Computed values

| Compound | Space group | System | experimental value | Theory | Remark | Result |
|---|---|---|---|---|---|---|
| tetragonal BaSrTi$_{2}$O$_{6}$ | P4/mmm | uniaxially strained by +0.75% along [001] | - | rigid-ion Morse (force field) | - | energy relative to the unstrained cell 0.309 meV/atom; uniaxial stress, positive in tension 1.068 GPa |
| WMoO6 | - | sheet, -2% uniaxial strain in its plane, at right angles to a shortest lattice vector | - | DFT (PBE) | doubtful | ionization energy 8.62 eV |
| CaFe2O4-type CaCo$_{2}$O$_{4}$ | - | uniaxially strained by +0.5% along [100] | - | DFT (PBEsol) | doubtful | hole mass (harmonic mean over directions) 8.845 m_e |
| W₂SSeTe₂ | P3m1, trigonal | - | - | HSEsol | - | calculated band gap 0.64 eV |
| rhombohedral LaAlO$_{3}$ | - | uniaxially strained by +0.8% along [1$\bar{1}$00] | unstrained LaAlO3 (R-3c): band gap 5.6 eV (single crystal, optical measurement) | HSE06@PBE | - | calculated smallest direct gap 5.468 eV |
| orthorhombic InAl$_{3}$P$_{2}$As$_{2}$ | Pmm2 | (010) biaxial strain, ε = +1.5% | - | DFT (PBEsol) | without LO-TO splitting | highest zone-center phonon 418 cm⁻¹ |
| CsCl-type HfCo | - | - | - | rev-vdW-DF2 | - | density of states within about 0.2 eV of the Fermi level 1.097 states/eV per atom; mean Fermi velocity 3.827 10⁵ m/s; spin polarisation near the Fermi level -13.67 %; largest spin moment on one atom 0.437 μB |
| trigonal Ti$_{4}$Al$_{2}$CN | P$\bar{3}$m1 | - | - | rev-vdW-DF2 | - | density of states within about 0.2 eV of the Fermi level 0.467 states/eV per atom |
| orthorhombic Sb$_{2}$CO$_{5}$ | Imm2 | at a pressure of 1.5 GPa | - | PBE+D3(BJ) | - | longest distance from C to its first shell of neighbours 1.286 Å; change in volume -1.765 % |
| TiO$_{2}$-B | - | - | - | Buckingham (force field) | - | lowest optical phonon at the zone centre (negative if imaginary) 154.1 cm⁻¹ |
| orthorhombic Ga$_{3}$AlSb$_{4}$ | Amm2 | - | - | PBE0@PBE | - | calculated band gap 1.66 eV |
| hexagonal FeAs | P6$_{3}$/mmc | - | FeAs (MnP type, Pnma): ordered moment 0.5 μB (for Fe, double-helical spin order) | SCAN | not the ground state | density of states within about 0.2 eV of the Fermi level 0.984 states/eV per atom; mean Fermi velocity 2.711 10⁵ m/s; spin polarisation near the Fermi level -48.79 %; largest spin moment on one atom 2.030 μB |
| tetragonal TaVN | P4/nmm | - | - | DFT (PBEsol) | - | formation energy -1.00 eV per atom |
| rhombohedral PbHgSTe | R3m | - | - | DFT-LDA | - | formation energy -0.18 eV per atom |
| cubic Mg$_{3}$Mn$_{20}$P$_{6}$ | Fm$\bar{3}$m | - | - | DFT (PBE) | - | magnetic moment 0.87 μB per atom |
| RbVAs2O8 | R-3 | - | - | DFT (r2SCAN) | - | largest spin moment on one atom 0.000 μB |
| HfTi3O8 | C222 | -3% biaxial strain in the (001) plane, other dimensions held | - | GFN1-xTB (tight binding) | doubtful | electron effective mass 1.03 electron masses |
| CrN | Fm-3m | on the lattice of NbN | - | MS2 | - | calculated band gap 0.00 eV |
| AuCuAl4 | Cccm | - | - | DFT (PBEsol) | - | volume 15.8 Å³ per atom |
| rhombohedral Al$_{2}$PAs | R3m | (11$\bar{2}$0) biaxial strain, ε = +0.75% | - | GFN1-xTB (tight binding) | - | energy relative to the unstrained cell 0.997 meV/atom; mean in-plane stress, positive in tension 0.979 GPa |
| orthorhombic NbTi$_{3}$Si$_{4}$ | Pmmm | - | - | SCAN | doubtful: it includes the strain energy of another functional's geometry | formation energy -0.48 eV per atom |
| trigonal V$_{2}$OF$_{5}$ | P3$_{2}$ | - | - | DFT (r2SCAN) | - | largest spin moment on one atom 1.760 μB |
| trigonal GeSi$_{3}$O$_{8}$ | P3 | - | - | SevenNet-0 (machine-learned potential) | - | formation energy -2.53 eV per atom |
| trigonal Ag$_{5}$Pb$_{2}$O$_{6}$ | P$\bar{3}$1m | sheared by +2.25% between the [0001] and [11$\bar{2}$0] axes | - | DFT (r2SCAN) | - | density of states within about 0.4 eV of the Fermi level 0.097 states/eV per atom; energy relative to the unstrained cell 0.234 meV/atom; shear stress 0.200 GPa |